First-principles data

ordered Ga0.5Al0.5N in P3m1, -1% isotropic strain within the (0001) plane by HSE06@PBE → calculated minimum direct energy gap 3.596 eV
sodium bismuth disulfide in R-3m by GW (G₀W₀@PBE) → calculated minimum direct energy gap 2.273 eV [experiment: NaBiS2 (alloy, Fm-3m): band gap 1.4 eV (nanostructure, optical absorption)]
CuSbS2 in Pnma by B3LYP → calculated minimum direct energy gap 2.286 eV [experiment: smallest direct gap 1.6 eV (300 K, optical absorption)]
ordered AlTe0.25Se0.25S0.5 in P3m1 by hybrid DFT (HSE06) → calculated minimum direct energy gap 1.917 eV
InCsI4 in Cmmm by TPSS → calculated minimum direct energy gap 1.281 eV
lithium calcium orthosilicate in I-42m by BLYP → calculated minimum direct energy gap 6.228 eV
ordered Zn2Ge0.5Si0.5O4 in I-4, +1% axial strain in the [110] direction by PW91 → calculated minimum direct energy gap 2.328 eV
PbZn3Se2Te2 in Cm, +2.4% biaxial strain in the (010) plane, other dimensions held by HSE06@PBE → calculated minimum direct energy gap 1.885 eV
NaNbCl6, sheet by DFT (PBE) → calculated minimum direct energy gap 2.359 eV
lithium tetrabromopalladate in P4/mmm by DFT (LDA) → calculated minimum direct energy gap 0.568 eV
wurtzite copper monochloride by GW (G₀W₀@PBE) → calculated minimum direct energy gap 1.673 eV [experiment: CuCl (F-43m): band gap 3.4 eV (4 K)]
Ag7LiO4 in C2/m, +3% isotropic strain within the (100) plane by DFT (PBEsol) → calculated minimum direct energy gap 0.256 eV